Simulation summary

Formula & Symmetry & System & Method & Remark & Result & measured \\
\hline
C15 Ir$_2$Nd & - & - & r2SCANh & - & lattice constant a 7.630 Å & a = 7.605 Å (C15 Cu2Mg type) \\
perovskite O$_3$PrSc & - & - & LDA & - & electronic permittivity 5.00 & - \\
hcp Cd & - & - & HSEsol & - & Debye temperature 224 K & Debye temperature = 209 K (low-temperature value) \\
ε-FeSi & P213 & - & r2SCAN+D3 & without LO-TO splitting & highest zone-center phonon 496 cm⁻¹ & highest zone-centre phonon = 454 cm⁻¹ (cubic B20, single crystal, 4 K, far-infrared reflectivity) \\
alpha-MoO$_4$Zn & - & - & PBE+U & of the electrons alone, at long wavelengths & refractive index 1.90; birefringence 0.0849 & - \\
PrAlO3 & R-3c & - & HSE & - & bulk modulus 204 GPa & - \\
VOCl & Pmmn & - & SCAN & - & formation energy -2.27 eV per atom & formation enthalpy = -138.4 kcal/mol (298 K) \\
CsYHgSe3 & Cmcm & on the r2SCAN+rVV10 structure & G0W0 and the Wannier-Mott model, for the lowest exciton, which may be dark or indirect & with the binding by the Wannier–Mott model & calculated optical gap 2.75 eV & optical gap = 2.54 eV (orthorhombic, single crystal, (001) face) \\
santarosaite (B$_2$CuO$_4$) & - & r2SCAN-D4 optimized structure & HSE & on the structure from r²SCAN+D4 & electronic permittivity 3.15 & - \\
Pd2TiIn & Fm-3m & - & r²SCAN & - & lattice constant a 6.404 Å & a = 6.365 Å \\
α-Hg$_3$K$_2$S$_8$Sn$_2$ & - & structure relaxed with r2SCAN+rVV10 & G0W0 from HSE06 & - & calculated least direct gap 3.47 eV & - \\
ClNa$_3$O$_4$W & No. 129 & - & RPBE & - & calculated band gap 4.68 eV & - \\